Computed values

compound; symmetry; theory; remark; volume [Å3/atom]; lab value
Ni3Sb4; C2/m; DFT (PBEsol); -; 18; -
TiVSi4; Amm2; DFT (PBEsol); -; 13; -
NaLi5CdBr8; Immm; DFT (PBEsol); -; 23; -
NbAs; I41md; PET-OMat-S (machine-learned potential); -; 18; volume 17.39 Å³/atom (diffraction)
ordered Hf0.25Zr0.25Ti0.5O2; P1; MACE-MPA-0 (machine-learned potential); -; 11; -
ordered Al1.5Ga0.5O3; Cm; DFT-LDA; -; 10; -
Sn3ZnO4; P-1; MACE-MPA-0 (machine-learned potential); doubtful: it relaxed to a cell whose proportions differ from the given one's by over 8%; 20; -
MnZn3S4; Pm-3m; PET-OMat-S (machine-learned potential); -; 17; -
TiGa3; Pm-3m; DFT (PBEsol); -; 15; TiGa3 (I4/mmm): volume 15.67 Å³/atom (diffraction)
In2AlP3; Cc; DFT (PBEsol); -; 24; -
CaH2; Fm-3m; SevenNet-0 (machine-learned potential); -; 13; CaH2 (Pnma): volume 11.98 Å³/atom (diffraction)
CdHgS2; P3m1; PET-OMat-S+D3(BJ) (machine-learned potential); -; 26; -